RPA@r2SCAN predicts that tetragonal IrV5Si2 (#115) has a ΔHf of -0.56 eV/atom. r²SCAN gives La4Co2Cu (R-3m) a ΔHf of 0.03 eV/atom. PET-MAD-S 1.6 (machine-learned potential) gives tetragonal SnHfSc (#129) a polycrystalline shear modulus in the Voigt-Reuss-Hill approximation of 47.10 GPa, a Hill Young's modulus EH of 117.5 GPa, an elastic stiffness c11 of 121.1 GPa, an elastic stiffness c12 of 66.41 GPa, an elastic stiffness c13 of 39.50 GPa and an elastic stiffness c33 of 164.6 GPa. PET-OMat-S (machine-learned potential) gives monoclinic Tl3RbCs2I6 (#12) (-3.6% equibiaxial strain in (001), other strain components zero) a total energy per atom referenced to zero strain of 10.22 meV/atom and a mean in-plane stress σ∥ (positive = tensile) of -0.966 GPa. DFT-LDA gives tetragonal Pb4SSeTe2 (#139) a computed band gap of 0.19 eV. AM05 predicts that tetragonal SnPt6Ta (#123) has a computed band gap of 0.00 eV. r²SCAN gives V4Zn2O9 (P1) a magnetization M of 0.40 μB/atom. r²SCAN predicts that hexagonal Al2CdC (#194) has a ρ_calc of 5.139 g/cc, a mean nearest-neighbour (NN) spacing of 2.304 Å, a lattice parameter along the a axis of 3.082 Å, a lattice constant c of 14.01 Å and an average Cd-site bond length (12 nearest neighbors) of 3.064 Å. WC gives rhombohedral NaNCO (#160) a computed lowest direct bandgap of 4.730 eV. MACE-MPA-0 (machine-learned potential) gives tetragonal Sn2Cu2Y (#129) ((001) biaxial strain, ε = +1%) a mean atomic volume of 20.9 Å³/atom. r²SCAN gives tetragonal FeLa2BaS5 (#140) (ferromagnetic order) a mean atomic volume of 24.1 Å³/atom. vdW-DF-C09 predicts that monoclinic CF4 (#15) (at 4 GPa) has a lowest q = 0 optical phonon frequency ν_opt (minus sign if imaginary) of 86.75 1/cm. DFT-LDA predicts that HfTiCo2Ge4 (P4mm) has a DOS within ~0.2 eV of EF of 0.574 states/eV per atom. r²SCAN gives tetragonal Pt2FeTa (#139) (up-up-down spin configuration) (remark: doubtful: the average over energy may be far from the value at the Fermi level itself, and can even change the other way) a DOS within ~0.4 eV of EF of 0.528 states/eV per atom. HSE06+D3 predicts that hexagonal LaFI2 (#194) has a lattice parameter along the a axis of 4.285 Å, a lattice constant c of 16.06 Å, a ρ_calc of 5.355 g/cc and a mean nearest-neighbour (NN) spacing of 2.897 Å. B1WC predicts that PbGe2Si5 (Pmm2) (at 2 GPa) (remark: doubtful) has a k (589 nm) of 0.259. r²SCAN predicts that C49 HfGe2 (uniaxial strain ε = -1.5% along [100]) has a DOS within ~0.2 eV of EF of 0.277 states/eV per atom, a total energy per atom referenced to zero strain of 2.111 meV/atom and a uniaxial normal stress (compression negative) of -2.598 GPa. DFT-LDA gives tetragonal Cd2CaSrO4 (#139) a DOS within ~0.2 eV of EF of 0.103 states/eV per atom. PET-OMat-S (machine-learned potential) predicts that cubic InNiPtMg (#216) has a lowest q = 0 optical phonon frequency ν_opt (minus sign if imaginary) of 93.54 1/cm. rMS-RPBEl gives trigonal GaCuP2Se6 (#163) (remark: doubtful: it includes the strain energy of another functional's geometry) a ΔHf of -0.11 eV/atom. HSE predicts that tetragonal TaPb2BiO6 (#87) has a computed band gap of 2.30 eV. r²SCAN gives tetragonal Pd2USi2 (#139) ((001) biaxial strain, ε = +3.6%) (remark: doubtful: the cells may be in different spin or electronic states, so their differences needn't come from the stated change) a DOS within ~0.4 eV of EF of 0.570 states/eV per atom, a largest local magnetic moment (spin contribution) of 2.476 μ_B, a total energy per atom referenced to zero strain of -21.25 meV/atom and a mean in-plane stress σ∥ (positive = tensile) of 2.133 GPa. Experiment gives unstrained Pd2USi2 (I4/mmm) an ordered moment of 2.3 μB (for U). HSE gives rhombohedral ZnSrO2 (#166) ((10-10) biaxial strain, ε = +2%) an ε⊥ (normal to the (10-10) plane) of -1.923 %. PET-MAD-S 1.6 (machine-learned potential) gives trigonal Bi2Ti3ScP2 (#156) (remark: without LO-TO splitting) a highest optical phonon frequency at Γ of 391 1/cm.